Computed values

indium orthoarsenate (InAsO4) [Cmcm, orthorhombic] by HSE12s => calculated largest energy gap near the Fermi level 4.104 eV, calculated occupied-unoccupied gap 4.104 eV
chalcopyrite copper gallium ditelluride, substitutional Ag on the Cu site (Ag_Cu), 10% Ag doping by AM05 => calculated largest energy gap near the Fermi level 0.298 eV, calculated occupied-unoccupied gap 0.298 eV [experiment: undoped CuGaTe2 (chalcopyrite, I-42d): band gap 1.24 eV]
aluminum(III) oxide (Al2O3) [Pm, monoclinic], substitutional N on the O site (N_O) (site 8 of 9), substituted fraction x = 1/18 by GW (G0W0 from r2SCAN) (remark: doubtful) => calculated largest energy gap near the Fermi level 4.231 eV [experiment: undoped Al2O3 (R-3c): band gap 8.8 eV]
rock salt indium mononitride [Fm-3m, cubic] by revM06 => calculated largest energy gap near the Fermi level 2.853 eV, calculated occupied-unoccupied gap 2.853 eV [experiment: InN (P63mc): band gap 0.7 eV (photoluminescence)]
Mg3V2O8 [R-3m] by PBEsol0 => calculated largest energy gap near the Fermi level 5.893 eV, calculated occupied-unoccupied gap 5.893 eV [experiment: Mg3V2O8 (Cmce): optical gap 3.85 eV (fundamental absorption boundary, optical absorption)]
wolframite-type scandium orthotantalate, substitutional Ir on the Sc site (Ir_Sc), substituted fraction x = 1/8 by MS0 => calculated largest energy gap near the Fermi level 2.127 eV, calculated occupied-unoccupied gap 2.127 eV
Sr3Bi2Se6 [R-3m], neutral Se vacancy (next to 3 Bi and 3 Sr), 33-atom cell by rVV10 => calculated largest energy gap near the Fermi level 0.472 eV, calculated occupied-unoccupied gap 0.472 eV
ordered GeS0.4Se0.4Te0.2 [Cm, monoclinic], neutral Ge vacancy defect (Vac_Ge) (next to 1 S, 3 Se and 2 Te), 30-atom supercell by HSE06 => calculated largest energy gap near the Fermi level 0.480 eV, calculated occupied-unoccupied gap 0.000 eV
ordered Cd0.25Hg0.5Zn0.25S [R3m, rhombohedral], neutral S vacancy defect (Vac_S) (next to 3 Cd and 1 Hg), 32-atom supercell by PBEsol+D3(BJ) => calculated largest energy gap near the Fermi level 0.866 eV, calculated occupied-unoccupied gap 0.866 eV
SrCu2B2O6 [I4/mcm] by HISS (remark: not the ground state; doubtful) => calculated largest energy gap near the Fermi level 4.394 eV
ordered In0.5Ga0.5P0.75As0.25 [Pm, monoclinic], neutral In on the Ga site (In_Ga) (site 2 of 4), 32-atom supercell by HSE12 => calculated largest energy gap near the Fermi level 1.569 eV, calculated occupied-unoccupied gap 1.569 eV
GaAlB2As4 [Amm2] by HSE06 => calculated largest energy gap near the Fermi level 1.351 eV, calculated occupied-unoccupied gap 1.351 eV
pyrite-type zinc dioxide, substitutional Mg on the Zn site (Mg_Zn), 12.5% Mg doping by DD-RSH-CAM => calculated largest energy gap near the Fermi level 6.852 eV, calculated occupied-unoccupied gap 6.852 eV [experiment: ZnO2 (Pa-3): band gap 4.6 eV (nanostructure, optical absorption)]
TiSn4S10 [P-3m1, trigonal], substitutional Pb on the Sn site (Pb_Sn) (site 2 of 2), substituted fraction x = 1/16 by r2SCAN+rVV10 (remark: doubtful: the cells may differ in a second way, such as a distortion that only some of them made, so their differences needn't come from the stated change) => calculated largest energy gap near the Fermi level 0.514 eV, calculated occupied-unoccupied gap 0.514 eV
ordered Ga0.2Al0.8N [Cm, monoclinic], neutral Al vacancy defect (Vac_Al) (site 3 of 4), 50-atom supercell by PBEsol => calculated largest energy gap near the Fermi level 2.420 eV, calculated occupied-unoccupied gap 0.728 eV
WMo3S4Te4 [Pmm2], neutral Te vacancy (next to 2 Mo and 1 W), 24-atom cell by r2SCAN => calculated largest energy gap near the Fermi level 0.215 eV, calculated occupied-unoccupied gap 0.215 eV
SiN2 [Pa-3], Mg substituting for Si, 1 in 16 by HSE06 => calculated largest energy gap near the Fermi level 6.099 eV, calculated occupied-unoccupied gap 0.000 eV
magnesium tetraphosphide (MgP4) [P21/c, monoclinic], substitutional Sb on the P site (Sb_P) (4-fold site), substituted fraction x = 1/32 by r2SCAN (remark: doubtful: the cell isn't fully relaxed) => calculated largest energy gap near the Fermi level 0.630 eV, calculated occupied-unoccupied gap 0.630 eV
CsClF2 [R-3m, rhombohedral], substitutional S on the Cl site (S_Cl), substituted fraction x = 1/8 by PBEsol => calculated largest energy gap near the Fermi level 1.954 eV, calculated occupied-unoccupied gap 0.000 eV
BNbO4 [F-43m, cubic], substitutional P on the O site (P_O), substituted fraction x = 1/16 by HSE06 => calculated largest energy gap near the Fermi level 2.249 eV, calculated occupied-unoccupied gap 2.249 eV, total spin magnetic moment of the cell 1 μB, maximum spin magnetic moment on a single atom 0.354 μB
CrVO4-type indium orthovanadate, substitutional Zn on the vanadium site (Zn_V), substituted fraction x = 1/6 by B3LYP (remark: doubtful) => calculated largest energy gap near the Fermi level 1.596 eV
ordered In0.25Ga0.75P0.25As0.75 [Amm2, orthorhombic], substitutional Al on the Ga site (Al_Ga) (next to 2 As and 2 P), substituted fraction x = 1/12 by HSE06 => calculated largest energy gap near the Fermi level 0.973 eV, calculated occupied-unoccupied gap 0.973 eV
double perovskite Sr2CoNbO6 [Fm-3m, cubic], substitutional Rb on the Sr site (Rb_Sr), substituted fraction x = 1/8 by HSE06 (remark: doubtful: the cells may be in different spin or electronic states, so their differences needn't come from the stated change) => calculated largest energy gap near the Fermi level 0.801 eV, calculated occupied-unoccupied gap 0.000 eV, total spin magnetic moment of the cell 7 μB
HfSn3O8 [Cm, monoclinic], neutral Sn vacancy defect (Vac_Sn) (site 3 of 3), 36-atom supercell by PBEsol (remark: doubtful) => calculated largest energy gap near the Fermi level 2.009 eV